Sr4MnTe5 (R-3m)
functional: r²SCAN
formation energy per atom: -1.7 eV atom⁻¹

trigonal Li6O(O2)2 (P31m)
functional: HSE06
theoretical Eg^dir: 4.83 eV

trigonal NbV2Cl6 (P-31c)
functional: r2SCAN+U+rVV10
net magnetization: 0.0 μB per atom

triclinic Mg4TiGe3O12 (P1)
functional: HSE06
volume per atom: 11 Å³/atom

tetragonal LiMn2FeO4 (I-4)
functional: r²SCAN
net magnetization: 0.6 μB per atom

tetragonal Ni4GaAl2Si (P4/mmm)
functional: r²SCAN
volume per atom: 12 Å³/atom

LuAuTe2 (P3m1)
functional: r²SCAN
volume per atom: 30 Å³/atom

orthorhombic lanthanum monosilicide (Cmcm)
functional: r²SCAN
volume per atom: 26 Å³/atom
experiment: LaSi (Pnma): volume = 25.16 Å³/atom (diffraction)

tetragonal Fe2TiS4 (I-42m)
functional: a test of r2SCAN's magnetic order (no splitting calculated)
mean altermagnetic spin-splitting energy calculated with the HSE06 hybrid functional: 0.000 eV

cubic ScRu2In (Fm-3m)
functional: r²SCAN
calculated density: 9.16 g cm⁻³
E_compound − E_competing phases: 76 meV per atom
cohesive energy (E_coh): 5.06 eV atom⁻¹
Fermi-level density of states: 1.20 per eV per atom

trigonal Mn2SCl2 (P-3m1)
functional: r2SCAN+rVV10
volume per atom: 20 Å³/atom

orthorhombic barium monoferrite (Fmmm)
functional: r²SCAN
net magnetization: 0.0 μB per atom

CaNb2N2 (P-3m1)
functional: r²SCAN
volume per atom: 14 Å³/atom

cubic AcGaO3 (Pm-3m)
functional: r2SCANh
net magnetization: 0.0 μB per atom

orthorhombic ZnSiAsP (I212121)
functional: r2SCANh
theoretical bandgap: 1.9 eV

orthorhombic SrBeO2 (Cmce)
functional: r²SCAN
net magnetization: 0.0 μB per atom